First-principles data

Compound	Space group	System	Functional	Remark	Result	observed
FeAlO3	R32	-	DFT (PBEsol)	-	volume 9.2 Å³ per atom	FeAlO3 (Pna21): volume = 9.85 Å³/atom (298 K, diffraction)
Ni3Cd3Se4	Pm	lattice fixed to that of Ni3Cd3Te4	r2SCAN meta-GGA	-	density of states within about 0.2 eV of the Fermi level 0.587 states/eV per atom	-
Ca2TiCrO6	P4/mmm	-	PBE+U	-	net moment 0.22 μB per atom	-
FeB4	Pnnm	+1.5% biaxial strain in the (010) plane	PET-OMAD-S (machine-learned potential)	-	energy relative to the unstrained cell 4.730 meV/atom; mean in-plane stress, positive in tension 7.048 GPa	-
BaSrNiAsO6	F-43m	+2% axial strain in the [001] direction	DFT (PBEsol)	-	energy relative to the unstrained cell 2.470 meV/atom; uniaxial stress, positive in tension 3.368 GPa	-
InGaAs2	R-3m	+1.6% biaxial strain in the (0001) plane	DFT (PBE)	-	density of states within about 0.2 eV of the Fermi level 0.557 states/eV per atom; mean Fermi velocity 7.648 10⁵ m/s; energy relative to the unstrained cell 1.997 meV/atom; mean in-plane stress, positive in tension 1.198 GPa	-
Al2PAs	P-4m2	-	revPBE	without LO-TO splitting	top optical phonon 398 cm⁻¹	-
trigonal Te	P3121	+1% biaxial strain in the (0001) plane	PBE+D3(BJ)	-	lowest optical phonon at the zone centre (negative if imaginary) 81.05 cm⁻¹	-
bcc Ru	-	-	r2SCAN meta-GGA	-	density of states within about 0.2 eV of the Fermi level 1.849 states/eV per atom; mean Fermi velocity 3.904 10⁵ m/s	-
HgZnTe2	R3m	(0001)-plane biaxial strain: +2.4%	DFT (PBE)	-	volume 34.6 Å³ per atom	-
SnSSe	-	atomically thin sheet	HSE06@PBE	-	theoretical smallest direct gap 1.583 eV	-
MnFe2Ni3	P2/m	(001)-plane biaxial strain: -1.5%	MEAM (force field)	-	energy relative to the unstrained cell 5.340 meV/atom; mean in-plane stress, positive in tension -5.104 GPa	-